Calculated properties

formula; space group; case; functional; remark; work function [eV]; lab value
Cl2 Cu2 P2 W1; Fmm2, orthorhombic; two-dimensional structure, layer count 3; r2SCAN+D3(BJ); doubtful; 3.8; -
B19 WIr(100) slab; -; 8.9 Å thick film; DFT (PBEsol); -; 5.1; -
Pt1 Sc2 Zn1(110) slab; Fm-3m, cubic; 6.9 Å thick film; DFT (PBE); -; 3.7; -
CuO (copper(II) oxide); P4₂/mmc, tetragonal; (101)-oriented surface, 5.0 Å thick film; BLYP; -; 5.4; CuO (C2/c): work function = 5.34 eV (photoemission)
NiCoB2; P21/m; (001) surface, 16.0 Å film; r2SCAN+rVV10; -; 4.7; -
Hf1 Nb1 S1 Se1 Te2; -; two-dimensional structure; DFT (PBEsol); -; 4.8; -
Hg2 K1(110) slab; Imma, orthorhombic; 8.6 Å thick film; DFT-LDA; -; 3.1; -
TaSiAs; P4/nmm; (100) surface, 5.2 Å film; DFT (PBEsol); -; 4.7; -
HfSe₂ (hafnium diselenide); -; neutral Se monovacancy in a sheet, in-plane strain ε_xx = ε_yy = +1%, 36 atoms per cell; DFT (PBEsol); -; 4.8; -
ThCr2Si2-type ScCo₂Si₂(100) slab; -; 7.5 Å thick film; DFT (PBEsol); -; 4.5; -
NiAl (nickel monoaluminide); P2₁3, cubic; (001)-oriented surface, 11.6 Å thick film; DFT (PBE); -; 4.3; NiAl (CsCl structure (B2), Pm-3m): work function = 4.81 eV ((110) face, photoemission low-energy cutoff)
Ge4 Ni1 Ru1(11-20) slab; R-3m, rhombohedral; 8.1 Å thick film; DFT (PBE); -; 4.5; -
Ge1 Pd1 Pt1 Si1(100) slab; Pmn2₁, orthorhombic; 3.6 Å thick film; DFT (PBEsol); -; 4.8; -
C3 Ta2 Zr1(001) slab; Immm, orthorhombic; 14.5 Å thick film; vdW-DF-cx; -; 4.1; -
hcp ruthenium metal(0001) slab; -; 10.7 Å thick film; DFT (PBE); -; 4.9; work function = 5.52 eV (single crystal, (0001) face, photoemission)
delta′-niobium mononitride(10-10) slab; P6₃/mmc, hexagonal; 7.7 Å thick film; BLYP; -; 2.8; NbN (phase not stated): work function = 3.92 eV